## chalcopyrite AgGaSe2 in I-42d, on the r2SCAN structure
r²SCAN with independent particles and G0W0's gap, where absorption reaches 1 per μm results
calculated optical gap: 1.76 eV
measured: band gap = 1.8 eV

## lanthanum oxytelluride (La2O2Te) in I4/mmm, #139, at the r²SCAN equilibrium geometry
G0W0 and the Bethe-Salpeter equation, for the lowest exciton, which may be dark or indirect results
remark: estimated for the indirect exciton, with the direct one at 3.25 eV
calculated optical gap: 2.96 eV

## RbAg2SbS4 in P3221, #154, at the r2SCAN+rVV10 geometry
G0W0 and the Wannier-Mott model, for the lowest exciton, which may be dark or indirect results
remark: estimated for the indirect exciton, with the direct one at 2.17 eV, and with the binding by the Wannier–Mott model
calculated optical gap: 2.04 eV

## IrS2 in Pnma, on the r2SCAN structure
G0W0 and the Wannier-Mott model, for the lowest exciton, which may be dark or indirect results
remark: estimated for the indirect exciton, with the direct one at 1.01 eV, and with the binding by the Wannier–Mott model
calculated optical gap: 0.94 eV
measured: band gap = 0.9 eV (powder, 300 K, optical absorption)

## alpha-vanadium(V) oxide, at the r2SCAN+rVV10 geometry
G0W0 and the Bethe-Salpeter equation, for the lowest exciton, which may be dark or indirect results
remark: estimated for the indirect exciton, with the direct one at 2.32 eV
calculated optical gap: 1.97 eV
measured: optical gap = 2.2 eV (orthorhombic, single crystal, optical absorption edge)